Simulation summary

HSE06@PBE gives rutile germanium dioxide (No. 136) (+1.5% (001) biaxial strain) a computed lowest direct bandgap of 2.846 eV. Experiment gives unstrained GeO2 (rutile, P42/mnm) a band gap of 4.68 eV (10 K, optical absorption).

HSEsol predicts that monoclinic Cu2H2OS (No. 6) (-1.6% (001) biaxial strain) has a computed lowest direct bandgap of 1.338 eV.

PBE0@PBE gives cubic GeHfO3 (No. 221) (at a pressure of 3 GPa) a computed lowest direct bandgap of 3.714 eV.

PBE0@PBE predicts that orthorhombic Pb2ZrSnO6 (No. 38) (at a pressure of 6 GPa) has a computed lowest direct bandgap of 4.601 eV.

DFT-HSE06 gives rhombohedral ordered Sc0.5Al0.5N (No. 166) (using the InAlN2 cell parameters) a computed lowest direct bandgap of 3.925 eV.

DFT-PBEsol predicts that NaSb (P21/c) has a computed lowest direct bandgap of 0.587 eV. Experiment gives it a band gap of 0.82 eV.

DFT-PBE gives delafossite CuRhO2 (R-3m) (-1.5% biaxial strain in the (0001) plane) a computed lowest direct bandgap of 0.993 eV.

HSE06@PBE gives orthorhombic InGaAlSb3 (No. 44) a computed lowest direct bandgap of 0.894 eV.

DFT-r2SCAN predicts that MgCd4O5 (Cm) (at 10 GPa) has a computed lowest direct bandgap of 0.568 eV.

GW (G₀W₀@PBE) gives K2NaCl3 (P-3m1) (+2.4% biaxial strain in the (0001) plane) a computed lowest direct bandgap of 7.721 eV.

DFT (LDA) gives tetragonal ordered Li3OCl0.5Br0.5 (No. 123) a computed lowest direct bandgap of 4.481 eV.

GW (G₀W₀@PBE) predicts that rhombohedral ordered AlIn0.5Ga0.5O3 (No. 146) has a computed lowest direct bandgap of 5.356 eV.

SCAN gives trirutile magnesium antimonate a computed lowest direct bandgap of 1.942 eV. Measurements on it find a band gap of 4.05 eV (powder, UV-vis diffuse reflectance).

PBE0@PBE predicts that orthorhombic germanium difluoride (No. 62) (-0.75% (001) biaxial strain) has a computed lowest direct bandgap of 6.321 eV.

WC gives orthorhombic YIn2N3 (No. 71) a computed lowest direct bandgap of 0.462 eV.

HSE03 gives trigonal CdSb4Te7 (No. 164) (using the GeSb4Te7 cell parameters) a computed lowest direct bandgap of 0.274 eV.

TASK predicts that cubic lead fluoride (No. 225) has a computed lowest direct bandgap of 6.446 eV. Experiment gives PbF2 (Fm-3m) a band gap of 5.0 eV (CaF2 type, approximate).

DFT-PBE predicts that tetragonal ordered ZrGe0.5Si0.5O4 (No. 82) has a computed lowest direct bandgap of 4.298 eV.

DFT-PBE predicts that orthorhombic zirconium silicate (No. 65) has a computed lowest direct bandgap of 1.463 eV.

DFT (LDA) predicts that orthorhombic KLaZr2O6 (No. 38) has a computed lowest direct bandgap of 3.433 eV.

HSE06@PBE gives tetragonal LaSi2NbO8 (No. 119) (+0.8% (100) biaxial strain) a computed lowest direct bandgap of 4.372 eV.

GW (G₀W₀@PBEsol) predicts that orthorhombic barium titanate (No. 38) (under uniaxial strain of -0.75% in the [001] direction) has a computed lowest direct bandgap of 4.024 eV. In the lab, unstrained BaTiO3 (tetragonal, P4mm) shows a smallest direct gap of 3.13 eV (single crystal, 298 K, from k^2 extrapolation, optical absorption edge).

DFT-PBEsol predicts that tetragonal ordered Hf0.5Zr0.5GeO4 (No. 82) has a computed lowest direct bandgap of 4.142 eV.

DFT-PBE predicts that tetragonal Ba2HfPbO6 (No. 123) (remark: doubtful: the gap is so narrow that the bands may be crossed or inverted) has a computed lowest direct bandgap of 0.491 eV.

rev-vdW-DF2 gives PbSe (Cmcm) (on the lattice of PbS) (remark: doubtful) a computed lowest direct bandgap of 0.704 eV. Measurements on unstrained PbSe (rocksalt, Fm-3m) find a smallest direct gap of 0.29 eV (300 K, direct).

GW (G₀W₀@PBE) predicts that RbClF2 (R-3m) has a computed lowest direct bandgap of 7.378 eV.

DFT-PBEsol predicts that monoclinic In2GeHfO7 (No. 8) (-1.5% (001) biaxial strain) has a computed lowest direct bandgap of 2.556 eV.

DFT-PBEsol predicts that matlockite-type SrFCl (No. 129) (+1.2% (001) biaxial strain) has a computed lowest direct bandgap of 5.778 eV.

HSE06@PBE predicts that NaLaHf2O6 (Imm2) has a computed lowest direct bandgap of 6.005 eV.

DFT-HSE06 predicts that rhombohedral ordered Sn0.5Si0.5O2 (No. 166) has a computed lowest direct bandgap of 3.355 eV.

DFT-PBE predicts that NaLaZr2O6 (I-42m) has a computed lowest direct bandgap of 3.750 eV.

DFT-HSE06 predicts that RbCl (Pm-3m) (+2% biaxial strain in the (111) plane) has a computed lowest direct bandgap of 6.075 eV. Measurements on unstrained RbCl (Fm-3m) find a band gap of 8.3 eV.